First-principles data

Formula	Space group	Case	Functional	Remark	Result	experimental value
coesite (silica)	-	under uniaxial strain of -0.8% in the [001] direction	r2SCAN	-	cell volume per atom 11.4 Å³/atom	unstrained SiO2 (C2/c): volume 11.38 Å³/atom (diffraction)
hafnium trisulfide	Cmcm, no. 63	(010) biaxial strain, ε = +1%	optB88-vdW	-	calculated energy band gap 0.99 eV	unstrained HfS3 (ZrSe3 type, P21/m): optical gap 2.8 eV (optical absorption)
NaPbTiBiO6	F-43m	-	DD-r2SCANH	-	calculated minimum direct band gap 2.718 eV	-
Nb₃CoBi	P2₁/m, no. 11	-	PET-OMat-S (machine-learned potential)	-	bulk modulus 125 GPa	-
Pb2SnTiO6	Fm-3m	+2.25% biaxial strain in the (001) plane, other dimensions held	PBEsol	-	strain energy Es 14.54 meV atom⁻¹; mean in-plane normal stress in the tension-positive convention 8.062 GPa	-
C₁₁H₇N	P2₁, no. 4	(001) biaxial strain, ε = +2.25%	LDA	-	hole eff. mass (directional harmonic avg.) 2.928 mₑ	-
PtNi₇	P6̄m2, no. 187	under uniaxial strain of +0.5% in the [112̄0] direction	r2SCAN	-	total magnetic moment per atom 0.67 Bohr magnetons per atom	-
MgCdZnHgSe₄	Pmm2, no. 25	-	HSE06	-	calculated energy band gap 1.57 eV	-
MnNi₇	R3̄m, no. 166	constrained to the MnPd₇ lattice	PBEsol+DMFT	-	highest long-lived on-site d-electron moment in the paramagnetic (PM) phase 4.058 Bohr magnetons; maximum instantaneous local moment of a d shell 4.132 Bohr magnetons	-
SmZn₅	P6/mmm, no. 191	-	PBEsol	-	electronic density of states near the Fermi level (within about 0.2 eV) 1.867 states/eV per atom; spin polarization near the Fermi level 80.99 %; highest spin moment of any atom 5.424 Bohr magnetons	-
PbSiC₂	Pmm2, no. 25	at p = 0.5 GPa	r2SCAN+rVV10	-	largest Pb–ligand distance in the first coordination shell 2.669 Å; volumetric change -1.079 %	-
Ti₂V₂Si₄As₃P	I4mm, no. 107	-	r2SCAN	-	heat of formation -0.56 eV atom⁻¹	-
Al₇AsSb₆	I4̄m2, no. 119	-	PET-OMAD-S (machine-learned potential)	-	arithmetic mean of the Voigt and Reuss shear moduli 29.82 GPa; VRH-averaged elastic modulus E 75.31 GPa; elastic stiffness constant C11 98.18 GPa; elastic stiffness constant C12 21.32 GPa; elastic stiffness constant C13 39.61 GPa; elastic stiffness constant C33 78.19 GPa	-
CaRhPdGe₂	I4̄m2, no. 119	-	PBEsol	-	lowest zone-centre optic mode frequency (negative when imaginary) 124.3 cm^-1	-
NbPt3S3Se5	P3m1	+1.5% uniaxial strain along [0001]	r2SCAN	-	electronic density of states near the Fermi level (within about 0.4 eV) 0.292 states/eV per atom	-
MnGaGe	P4/nmm, no. 129	(001) biaxial strain, ε = -1%	SOGGA	-	electronic density of states near the Fermi level (within about 0.2 eV) 0.611 states/eV per atom; spin polarization near the Fermi level -49.38 %; highest spin moment of any atom 1.786 Bohr magnetons	unstrained MnGaGe (Cu2Sb type, P4/nmm): ordered moment 1.66 μB (for Mn, M(I) site)
Li₂CdGeTe₄	I4̄2m, no. 121	-	r2SCAN	-	CBM effective mass 0.26 mₑ	-
CoNi2Al3	P4/mmm	on the lattice of CoNi2Ga3	r2SCAN	-	electronic density of states near the Fermi level (within about 0.2 eV) 0.409 states/eV per atom; arithmetic mean of the Voigt and Reuss shear moduli 95.50 GPa; VRH-averaged elastic modulus E 241.1 GPa; elastic stiffness constant C12 103.4 GPa; elastic stiffness constant C13 137.4 GPa; elastic stiffness constant C44 133.9 GPa	-
Mn₂Ti₃GaS₈	R3̄m, no. 166	-	PBEsol	not the ground state	cell volume per atom 18.2 Å³/atom	-
PbH3Br	Cmc21	-	rVV10	-	CBM effective mass 0.30 mₑ	-
B₅Al₃PSb₇	Pmm2, no. 25	-	r2SCAN	-	electronic density of states near the Fermi level (within about 0.4 eV) 0.059 states/eV per atom	-
CoPtSi₂	P2₁, no. 4	-	LAK	doubtful: it includes the strain energy of another functional's geometry	heat of formation -0.19 eV atom⁻¹	-
LaMoO₄	C2/c, no. 15	-	MACE-MPA-0 (machine-learned potential)	-	cell volume per atom 14.2 Å³/atom	-
AgAuGa₈	C222, no. 21	-	LDA	doubtful	electronic density of states near the Fermi level (within about 0.2 eV) 0.387 states/eV per atom	-